DFT results

## ordered Sn0.5Si3.5C [Cm, no. 8], (001)-plane biaxial strain: +0.8%
r²SCAN results
a-axis lattice constant: 12.08 angstrom
b-axis lattice constant: 3.653 angstrom
length of lattice vector c: 8.899 angstrom
density: 3.283 g/cm3
average nearest-neighbour interatomic distance: 2.124 angstrom
minimum distance from Si to its nearest neighbors: 1.911 angstrom

## intermetallic CrPt2Cd [P4/mmm, no. 123], uniaxial [110] strain of +2.4%
r²SCAN results
a-axis lattice constant: 2.875 angstrom
length of lattice vector c: 7.654 angstrom
density: 14.56 g/cm3
average nearest-neighbour interatomic distance: 2.715 angstrom
minimum distance from Pt to its nearest neighbors: 2.662 angstrom
distance from Pt to its farthest first-shell neighbor: 2.925 angstrom

## In3AgP2Se2 [P-4m2, no. 115]
r²SCAN results
a-axis lattice constant: 4.192 angstrom
length of lattice vector c: 12.23 angstrom
density: 5.194 g/cm3
average nearest-neighbour interatomic distance: 2.583 angstrom

## osmium bismuth oxide OsBi6O12 [R-3, no. 148], under an applied pressure of 4 GPa
r²SCAN results
a-axis lattice constant: 10.18 angstrom
length of lattice vector c: 9.239 angstrom
density: 9.830 g/cm3
average nearest-neighbour interatomic distance: 2.094 angstrom
minimum distance from Os to its nearest neighbors: 1.938 angstrom
distance from Os to its farthest first-shell neighbor: 1.938 angstrom

## francium silver chloride Fr2AgCl6 [Fm-3m, no. 225], under an applied pressure of 4.5 GPa
r²SCAN results
a-axis lattice constant: 9.764 angstrom
density: 5.470 g/cm3
average nearest-neighbour interatomic distance: 2.653 angstrom
minimum distance from Cl to its nearest neighbors: 2.425 angstrom
distance from Cl to its farthest first-shell neighbor: 2.425 angstrom
relative change in volume ΔV/V_0: -17.20 %

## ordered Ge0.5Sn0.25Si0.25O2 [Pmmm, no. 47], uniaxial [001] strain of +1%
r²SCAN results
a-axis lattice constant: 2.908 angstrom
b-axis lattice constant: 6.256 angstrom
length of lattice vector c: 6.424 angstrom
density: 5.968 g/cm3
average nearest-neighbour interatomic distance: 1.859 angstrom
minimum distance from O to its nearest neighbors: 1.754 angstrom

## TaPtSi [Pnma]
r²SCAN results
a-axis lattice constant: 6.434 angstrom
b-axis lattice constant: 3.801 angstrom
length of lattice vector c: 7.398 angstrom
density: 14.84 g/cm3
average nearest-neighbour interatomic distance: 2.471 angstrom
minimum distance from Pt to its nearest neighbors: 2.381 angstrom
lab value: a = 6.406, b = 3.805, c = 7.38 Å (powder XRD, on the paper's own axes)

## cubic BN, (111)-plane biaxial strain: -2%
PBEsol results
a-axis lattice constant: 3.564 angstrom
density: 3.643 g/cm3
average nearest-neighbour interatomic distance: 1.536 angstrom
minimum distance from N to its nearest neighbors: 1.536 angstrom
distance from N to its farthest first-shell neighbor: 1.564 angstrom
strain perpendicular to the (111) plane: 0.333 %
lab value: BN (zinc blende, F-43m): a = 3.615 Å (high-pressure form); unstrained BN (cubic (β), F-43m): density 3480 kg/m³